Calculated properties

At the SCAN+rVV10 level, fluorite-type cobalt disilicide shows a mean atomic volume of 12.4 A^3/atom. In experiments on it, the volume is 12.87 Å³/atom (diffraction).
According to PET-OMat-S (machine-learned potential), Ti3Ge (Cmcm) has a bulk elastic modulus of 120 GPa.
At the SOGGA level, Ta₃IrNi₂ intermetallic (#123) shows an electronic DOS in a window of about ±0.4 eV centered on the Fermi energy of 0.893 states/eV per atom.
At the PBEsol level, K6O2S (P-31m) (at 1.5 GPa) shows a mean atomic volume of 27.9 A^3/atom.
According to PBEsol0, PbCd₂S₂Se (#1) has a calculated minimum direct band gap of 2.403 eV.
At the HSE06 level, MgAlGaO₄ (magnesium aluminum gallium oxide) (#36) shows a formation enthalpy of -2.55 eV per atom.
At the TPSS level, TiMo₂Ir intermetallic (#216) shows a calculated energy band gap of 0.00 eV.
According to SG4, AuPt₂Zn intermetallic (#119) has a formation enthalpy of -0.18 eV per atom.
At the HSE06 level, GaCaAsO (#186) shows a mean atomic volume of 19.0 A^3/atom.
According to r2SCAN, ScHfTaO₆ (scandium hafnium tantalum oxide) (#102) (+1.5% uniaxial strain along [100]) has a calculated minimum direct band gap of 4.035 eV.
According to HSE06, ordered Cd₀.₇₅Zn₀.₂₅Te₀.₇₅S₀.₂₅ (#25) (-1% uniaxial strain along [001]) has a calculated energy band gap of 1.29 eV.
According to HSE06, CsScMnCl₆ (cesium scandium manganese chloride) (#149) has a calculated energy band gap of 4.67 eV.
At the WC level, L21 GaFe₂Mn (remark: not the ground state; doubtful: the result may owe much to the strain of another method's geometry) shows a magnetic moment per atom of 1.25 Bohr magnetons per atom.
According to PBEsol, Si₇C (#25) (-1.2% uniaxial strain along [010]) has a wavenumber of the lowest-lying optical phonon at the Brillouin zone centre (negative if imaginary) of 119.8 cm^-1.
According to GFN1-xTB (tight binding), titania (#33) (-2% uniaxial strain along [010]) has a mean atomic volume of 21.1 A^3/atom. Measurements on unstrained TiO2 (P42/mnm) find a volume of 10.41 Å³/atom (diffraction).
At the HSE06 level, ordered Cd₀.₅Hg₀.₂₅Mg₀.₂₅S₀.₂₅Se₀.₇₅ (#6) shows a formation enthalpy of -0.80 eV per atom.
According to HSE06, MgHf₂C (magnesium hafnium carbide) (#194) has an electronic DOS in a window of about ±0.2 eV centered on the Fermi energy of 0.445 states/eV per atom.
According to vdW-DF3-opt2, GePTe₃ (#148) (+3% biaxial strain in the (0001) plane) (remark: without LO-TO splitting) has a top zone-centre optical mode of 280 cm^-1.
At the PBEsol level, Ni5Al (Cmmm) (-3% uniaxial strain along [001]) shows a wavenumber of the lowest-lying optical phonon at the Brillouin zone centre (negative if imaginary) of 176.8 cm^-1.
At the r²SCAN+D3(BJ)+SOC level, ordered In₀.₂Ga₀.₆Al₀.₂As (#160) shows a mean atomic volume of 23.5 A^3/atom.
According to rVV10, laitakarite (Bi₄Se₃) (#166) (-3% uniaxial strain along [1-100]) (remark: without LO-TO splitting) has a top zone-centre optical mode of 156 cm^-1.
According to r2SCAN, Au₃Zn₂Al intermetallic (#65) (at 2.5 GPa) has an electronic DOS in a window of about ±0.2 eV centered on the Fermi energy of 0.204 states/eV per atom.
At the SOGGA11 level, W₂RuNi intermetallic (#25) shows a mean atomic volume of 14.3 A^3/atom.
According to PET-OMAD-S (machine-learned potential), dipotassium disulfide (#187) has a directionally averaged lattice thermal conductivity κ_L at room temperature of 0.890 W/mK, a lattice thermal conductivity perpendicular to the c axis at room temperature of 0.995 W/mK, a lattice thermal conductivity κ_L along c at room temperature of 0.679 W/mK and an isotropic average of the lattice thermal conductivity tensor at room temperature in the absence of isotopic disorder of 0.891 W/mK.
According to r²SCANh, Al2AsSb (P-4m2) has a mean atomic volume of 25.9 A^3/atom.
At the HSE06 level, Sc₃AlSi₂ (scandium aluminum silicide) (#71) shows a wavenumber of the lowest-lying optical phonon at the Brillouin zone centre (negative if imaginary) of 157.3 cm^-1.
At the GFN1-xTB (tight binding) level, epsilon-dititanium nitride (#136) (+0.75% uniaxial strain along [110]) shows a wavenumber of the lowest-lying optical phonon at the Brillouin zone centre (negative if imaginary) of -139.7 cm^-1.
At the PBEsol level, Hf2C (P-3m1) shows a wavenumber of the lowest-lying optical phonon at the Brillouin zone centre (negative if imaginary) of 131.2 cm^-1.
At the GFN1-xTB (tight binding) level, ordered Ge₀.₅Si₅.₅C (#160) (-2.4% uniaxial strain along [0001], other dimensions held) shows an electronic DOS in a window of about ±0.4 eV centered on the Fermi energy of 0.116 states/eV per atom.
At the r2SCAN level, MgAs₂ (magnesium arsenide) (#98) (at 2 GPa) shows a unit cell dimension a of 7.803 angstrom, a c of 4.557 angstrom, a theoretical density of 4.170 g/cm3, a mean nearest-neighbour distance of 2.512 angstrom, a shortest As nearest-neighbour distance of 2.454 angstrom and a maximum first-shell bond length around arsenic of 2.626 angstrom.
According to PET-MAD-S 1.6 (machine-learned potential), TiMo5CuAg (Pmm2) has a mean atomic volume of 15.1 A^3/atom.
At the r²SCAN+SOC level, Hf5In (P4/mmm) shows a calculated energy band gap of 0.00 eV.